Computed values

1. Cd1 O4 Sc2 (R3m, no. 160): MACE-MPA-0 (machine-learned potential) (remark: without LO-TO splitting) highest-frequency Γ mode without LO–TO splitting 589 cm⁻¹
2. Hf2 Si4 Ti1 Zr1 (Pm, no. 6): PET-MAD-S 1.6 (machine-learned potential) bulk modulus B$_{0}$ 137 GPa
3. Cu3 Pd3 Sn2 (R-3m, no. 166), on the lattice of Ni3Cu3Sn2: GGA-PBE DOS near E$_{F}$ (about ±0.2 eV) 0.286 states/eV per atom
4. Ge3 S1 Se1 Te1 (Cm, no. 8), +6.75% shear strain between [010] and [001]: GGA-PBE ⟨d$_{NN}$⟩ 2.597 Å, shortest S–neighbor distance in the first coordination shell 2.506 Å, distance from sulfur to the furthest atom in its first coordination sphere 2.640 Å
5. Ba2 O6 Sc1 Ta1 (P4/mmm, no. 123): DFT-LDA (remark: doubtful: it includes the strain energy of another functional's geometry) formation energy -3.70 eV/atom
6. Al1 Co1 Cu1 (Pmmm, no. 47): MACE-MPA-0 (machine-learned potential) atomic volume 14.8 Å^3/atom
7. As1 Cd1 Ge1 P1 (R3m, no. 160), at 2 GPa: PBE+D3(BJ) DOS near E$_{F}$ (about ±0.2 eV) 0.186 states/eV per atom, average band velocity magnitude at E$_{F}$ 3.948 10⁵ m/s
8. Mo2 Te6 Ti1, 2D sheet: GGA-PBEsol ⟨d$_{NN}$⟩ 2.697 Å, z$_{max}$ − z$_{min}$ of the atomic positions 3.943 Å, lattice parameter a 3.528 Å, lattice constant b 18.55 Å, avg. NN distance at the Te site (3 neighbors) 2.741 Å
9. B2 TiRh (Pm-3m): DFT-LDA DOS near E$_{F}$ (about ±0.2 eV) 1.534 states/eV per atom
10. Cu1 I1 Lu1 P1 (P3m1, no. 156): GGA-PBEsol formation energy -0.63 eV/atom
11. Ga2 Ge1 Se4 (R-3m, no. 166): DFT-LDA DOS near E$_{F}$ (about ±0.2 eV) 0.180 states/eV per atom
12. 1T-hafnium disulphide (P-3m1, no. 164), +1% uniaxial strain along [1-100]: GW (G0W0 from LDA) theoretical minimum direct energy gap 2.821 eV
13. Hf (Fm-3m): GGA-PBEsol atomic volume 21.5 Å^3/atom [experiment: Hf (P63/mmc): volume = 22.35 Å³/atom (diffraction)]
14. cubic sodium tetraselenoantimonate (I-43m, no. 217): GGA-PBEsol lowest q = 0 optical phonon frequency ν$_{opt}$ (minus sign if imaginary) 58.61 cm⁻¹
15. Al1 Cu2 Ga1 O4 (P-3m1, no. 164): GGA-PBEsol lattice parameter a 2.909 Å, c-axis length 11.35 Å, volumetric mass density 5.745 g/cc, ⟨d$_{NN}$⟩ 1.871 Å, shortest Ga–neighbor distance in the first coordination shell 1.972 Å, distance from gallium to the furthest atom in its first coordination sphere 1.972 Å
16. KNbSe2 (P63/mmc), -2% biaxial strain in the (0001) plane: GGA-PBEsol elastic strain energy 8.825 meV atom⁻¹, avg. in-plane stress (+ = tension) -3.058 GPa
17. Cd7 Se8 Zn1 (P3m1, no. 156), +2.4% shear strain between [11-20] and [0001]: Stillinger-Weber (force field) elastic strain energy 1.319 meV atom⁻¹, shear stress 0.650 GPa
18. Al1 P3 Sc2 (P-6m2, no. 187): GGA-PBEsol atomic volume 17.8 Å^3/atom
19. alpha-quartz SiO2 (P3221): MACE-MPA-0 (machine-learned potential) atomic volume 13.4 Å^3/atom [experiment: volume = 12.62 Å³/atom (diffraction)]
20. PbSi5N8 (R-3m): GGA-PBE (remark: without LO-TO splitting) highest-frequency Γ mode without LO–TO splitting 856 cm⁻¹
21. As1 Nb1 P1 Ta1 (Imm2, no. 44): WC (remark: doubtful) average band velocity magnitude at E$_{F}$ 3.150 10⁵ m/s
22. Ir1 Sc1 Si3 (I4mm, no. 107): GGA-PBE formation energy -0.59 eV/atom
23. Hf2 N4 Nb1 Ti1 (Cmmm, no. 65): revTPSS (remark: doubtful: it includes the strain energy of another functional's geometry) formation energy -1.65 eV/atom
24. niobium monophosphide (P-6m2, no. 187): optB88-vdW lowest q = 0 optical phonon frequency ν$_{opt}$ (minus sign if imaginary) 308.1 cm⁻¹